DFT results

## α-strontium orthophosphate (space group R-3m)
PBEsol ΔSCF, scaled to measurement results
estimated energy of Ce³⁺'s lowest 4f-5d absorption: 4.38 eV

## orthorhombic yttrium trifluoride (space group Pnma)
PBEsol ΔSCF, scaled to measurement results
estimated energy of Ce³⁺'s lowest 4f-5d absorption: 4.92 eV